Simulation summary

HfZr3C4 (space group C2/m), -1.5% biaxial strain in the (010) plane / RPBE / volume 12.8 Å³ per atom
Ag (space group #225), at 6 GPa / PBEsol / volume 15.9 Å³ per atom [expt.: Ag (Fm-3m) at ambient pressure: volume 17.06 Å³/atom (diffraction)]